## RhAg<sub>2</sub>Cl<sub>6</sub> (R-3, rhombohedral), two-dimensional crystal, 2 monolayers
BEEF-vdW results
N(E) within ~0.2 eV of E<sub>F</sub>: 1.254 states/eV per atom

## Mg<sub>2</sub>AsP<sub>7</sub> (P1, triclinic)
SCAN+rVV10 results
remark: doubtful: it includes the strain energy of another functional's geometry
formation energy: -0.37 eV/atom

## Y4Rh3Pt (P4/mmm), Pd substituting for Pt, 1 in 4
PBEsol results
N(E) within ~0.4 eV of E<sub>F</sub>: 0.493 states/eV per atom

## V<sub>2</sub>Ca<sub>3</sub>O<sub>8</sub> (C2/m, monoclinic)
LDA results
remark: doubtful: it includes the strain energy of another functional's geometry
formation energy: -3.14 eV/atom
experiment: V2Ca3O8 (R3c): formation enthalpy -3780 kJ/mol (298 K, thermochemical tables)

## Mo<sub>2</sub>TiHfN<sub>4</sub> (C2/m, monoclinic)
r²SCAN results
lattice parameter along the a axis: 12.30 angstrom
lattice constant b: 2.937 angstrom
length of lattice vector c: 5.062 angstrom
ρ: 9.436 g cm⁻³
average distance from each atom to its closest neighbor: 2.177 angstrom
conventional unit cell angle β: 114.1 degrees

## rock-salt InP (Fm-3m)
SOGGA results
N(E) within ~0.4 eV of E<sub>F</sub>: 0.492 states/eV per atom

## HgCd<sub>2</sub>Te<sub>3</sub> (Cmc2<sub>1</sub>, orthorhombic), (010) facet, thickness t = 11.9 Å
HSE12s results
ionization energy: 5.66 eV

## In<sub>2</sub>Mg<sub>2</sub>Ca<sub>3</sub>, thin (001)-oriented layer, about 10 Å thick, orientation given in the ordered crystal's axes, with lithium in place of the outermost calcium
HSEsol results
electron work function: 3.45 eV

## β-tridymite SiO<sub>2</sub> (P6<sub>3</sub>/mmc, hexagonal)
r²SCAN results
volume per atom: 16.9 Å³/atom
experiment: volume 15.23 Å³/atom (diffraction)

## Ru<sub>6</sub>NbTa<sub>2</sub>Ti<sub>3</sub> (P-3m1, trigonal), W<sub>Ta</sub>, site fraction 1/8
SOGGA11 results
N(E) within ~0.4 eV of E<sub>F</sub>: 1.097 states/eV per atom

## Pt<sub>2</sub>Nb (I4/mmm, tetragonal), (110) facet, thickness t = 7.2 Å
HISS results
remark: doubtful
electron work function: 4.86 eV

## RuAl2 (I4/mmm), Ti substituting for Al, 1 in 18
PBEsol results
ΔE<sub>sub</sub>: 0.54 eV

## Ni<sub>5</sub>Sb<sub>2</sub> (P-1, triclinic), Mn<sub>Ni</sub> (site 3 of 4), site fraction 1/20
r²SCAN results
lattice parameter along the a axis: 5.475 angstrom
lattice constant b: 6.072 angstrom
length of lattice vector c: 6.991 angstrom
mean dopant–neighbour distance over the 11 closest atoms: 2.666 angstrom
relative change in volume per atom: 1.648 %

## Y3C (R-3m)
optB88-vdW results
N(E) within ~0.2 eV of E<sub>F</sub>: 1.122 states/eV per atom
mean Fermi velocity ⟨v<sub>F</sub>⟩: 1.854 10⁵ m/s

## Ga<sub>3</sub>MgCa (I-4m2, tetragonal), (100) facet, thickness t = 6.3 Å
HSE06 results
remark: doubtful: the cells may differ in a second way, such as a distortion that only some of them made, so their differences needn't come from the stated change
N(E) within ~0.2 eV of E<sub>F</sub>: 0.564 states/eV per atom

## AgCsS<sub>3</sub> (C2/c, monoclinic), (100) facet, thickness t = 11.2 Å
r2SCAN+D3(BJ) results
surface energy σ: 0.60 J/m²